DFT results

formula; space group; system; method; remark; result; measured
NbWSi4; No. 38; -; PET-OMat-S (machine-learned potential); -; bulk modulus K 172 GPa; -
GeSi2N4; No. 6; -1.5% uniaxial deformation along [010]; PBEsol; -; σ (uniaxial, tension positive) -7.034 GPa; -
CuNi7; No. 225; -; WC; -; total magnetic moment per atom 0.49 Bohr magnetons per atom; -
FeCoNi2B4; No. 6; -; LDA; -; formation energy per atom -0.44 eV per atom; -
gamma-silicon nitride; -; -; PBEsol; -; "lattice parameter a 7.746 angstrom; crystal density 4.009 g/cm³; average nearest-neighbor distance 1.807 angstrom; shortest Si–X distance (X any atom) 1.777 angstrom"; a = 7.8 Å (γ, powder, X-ray diffraction), density = 4.012 g/cm³ (γ (cubic spinel), polycrystal)
ordered In0.5Ga0.5Se0.5Te0.5; No. 164; -; PBE+D3(BJ); -; "lattice parameter a 4.034 angstrom; unit cell dimension c 16.69 angstrom; crystal density 5.522 g/cm³; average nearest-neighbor distance 2.633 angstrom"; -
Ti3Co2Ni2Si5; No. 25; (001) plane strained biaxially by +3%; PBE; -; "density of states within about 0.4 eV of the Fermi energy 0.466 states/eV per atom; strain energy per atom 19.14 meV per atom; avg. in-plane stress (+ = tension) 6.917 GPa"; -
titanium dioxide; No. 154; -; PBE; -; volume per atom 20.1 Å^3/atom; TiO2 (P42/mnm): volume = 10.41 Å³/atom (diffraction)
BaYAu2O5; P4/mmm; -; PBEsol; -; density of states within about 0.2 eV of the Fermi energy 0.368 states/eV per atom; -
ZnSn3O4; -; 2D sheet; PW91; doubtful; valence band maximum below the vacuum level 5.29 eV; -
MnPt4; No. 139; -; PET-OMat-S (machine-learned potential); -; "isotropic shear modulus μ (Hill approximation) 64.05 GPa; E_Hill 169.9 GPa; elastic modulus C11 283.0 GPa; elastic modulus C12 80.05 GPa; elastic modulus C13 132.7 GPa; elastic modulus C33 215.2 GPa"; -
MgMnO3; No. 140; -; PBEsol; -; "hole effective mass (harmonic mean over directions) 2.316 m_e; max. atomic spin moment ms 2.479 μ_B"; MgMnO3 (R-3): ordered moment = 2.527 μB (for Mn, 3 K, powder neutron diffraction)
CdHgAsBr; P3m1; on the lattice of CdHgAsCl; PBE+D3(BJ); -; "average nearest-neighbor distance 2.643 angstrom; mean bond length between the Br site and its 3 nearest neighbours 2.847 angstrom"; -
CaPb3I8; -; 2D sheet, in-plane εxx = εyy = +3%; PBE; -; valence band maximum below the vacuum level 6.57 eV; -
KTi2TaO6; No. 99; keeping the KSc2TaO6 lattice; HSEsol; -; max. atomic spin moment ms 1.200 μ_B; -
Rb3LiO2; Pn-3m; -; r2SCAN+rVV10; -; hole effective mass (harmonic mean over directions) 3.214 m_e; -